First-principles data

When GeSi2O6 in C2 (+2% biaxial strain in the (001) plane) is calculated with HSEsol, the calculated lowest direct bandgap is 6.539 eV. We ran PBE on GaAl2P3 in Cc and found that its energy relative to the Imm2 ordering is -0.026 meV per atom. When AgNO3 in R3m is calculated with PET-MAD-S 1.6+D3(BJ) (machine-learned potential), the volume per atom is 12 Å^3/atom. Experiment gives AgNO3 (Pbca) a volume of 12.97 Å³/atom (diffraction). When Bi3SbSe6 in R3m is calculated with SevenNet-0+D3(BJ) (machine-learned potential), the bulk elastic modulus is 47 GPa. We ran LDA on a 2D slab of TaWMoS6 and found that its formation energy per atom is -1.1 eV atom⁻¹. We ran PBEsol on Ti3GeO8 in P3m1 (+1% biaxial strain in the (11-20) plane) and found that its out-of-plane strain ε_⊥ for the (11-20) orientation is -1.353 %. When a 2D slab of indium monotelluride is calculated with r²SCAN, the calculated lowest direct bandgap is 1.951 eV. We ran PBEsol0 on ordered Sc0.75In0.25N in P-43m (+1% biaxial strain in the (111) plane) and found that its calculated energy gap is 3.8 eV. When NbCrPb in P-62m is calculated with MACE-MPA-0 (machine-learned potential) (remark: doubtful: it relaxed to a cell whose proportions differ from the given one's by over 8%), the formation energy per atom is 0.5 eV atom⁻¹. We ran PBE on nickeline (nickel arsenide) (+2.25% uniaxial strain along [11-20], other dimensions held) (remark: doubtful) and found that its mean magnitude of the group velocity on the Fermi surface is 5.113 10⁵ m/s. We ran PBEsol on Fe6PtAu in P4/mmm and found that its volume per atom is 13 Å^3/atom. When Ca3PbSe4 in Pmmm is calculated with MACE-MPA-0 (machine-learned potential), the formation energy per atom is -1.7 eV atom⁻¹. We ran PBE on TaNb2VO10 in Pm (at 3 GPa) and found that its direction-averaged hole mass m_h (harmonic mean) is 2.368 m0. We ran PBEsol on Sr2ZrTiO6 in P4/mbm and found that its formation energy per atom is -3.3 eV atom⁻¹. When Ga3PAs2 in P3m1 is calculated with HSEsol, the calculated lowest direct bandgap is 1.685 eV. We ran PBE on Ba4OBr6 in P63mc (-1.5% uniaxial strain along [0001]) and found that its volume per atom is 35 Å^3/atom. We ran PET-OMat-S (machine-learned potential) on TiTaW2Mo4 in R-3m and found that its volume per atom is 16 Å^3/atom. We ran LDA on MnCoP in Pnma (remark: doubtful) and found that its DOS within ~0.4 eV of E_F is 0.708 states/eV per atom. When RuIn2 in Fddd is calculated with r²SCAN, the volume per atom is 18 Å^3/atom. When bismuth antimonide in R3m (+4.5% uniaxial strain along [0001]) is calculated with LDA, the lowest zone-center optical phonon frequency (negative if imaginary) is 94.92 cm^-1. We ran PBEsol on In2GaAlAs4 in Pmm2 (-0.8% biaxial strain in the (100) plane) and found that its volume per atom is 25 Å^3/atom. We ran PBE on CdZnSn2O6 in R3 (+1% biaxial strain in the (0001) plane) and found that its electron effective mass is 0.15 m0. We ran MACE-MPA-0 (machine-learned potential) on Mg4TeSSe2 in Pm and found that its volume per atom is 28 Å^3/atom. When FeCoNi2 in R3m (at 6 GPa) is calculated with EAM (force field), the volume per atom is 11 Å^3/atom. We ran GFN1-xTB (tight binding) on ordered Ga0.5Al0.5As in Ima2 and found that its volume per atom is 23 Å^3/atom. When Zn2TiSnO6 in R3 (+1.5% uniaxial strain along [0001]) is calculated with PBEsol, the mean transverse strain ε_trans is -0.398 %. We ran PBEsol on InAl2BAs4 in P3m1 and found that its formation energy per atom is 0.0 eV atom⁻¹. We ran PBEsol on cubic silver oxide and found that its volume per atom is 18 Å^3/atom. In the lab, it shows a volume of 17.98 Å³/atom (diffraction). When In2GaP3 in Cm is calculated with MACE-MPA-0 (machine-learned potential), the lowest zone-center optical phonon frequency (negative if imaginary) is 59.05 cm^-1. We ran PBE on V6FePd in Pm-3 and found that its formation energy per atom is -0.2 eV atom⁻¹. When KLaZr2O6 in P4/mmm (at 10 GPa) is calculated with LDA, the volume per atom is 13 Å^3/atom. We ran PBE on ordered In0.5Al0.5N in P3m1 and found that its bulk elastic modulus is 148 GPa.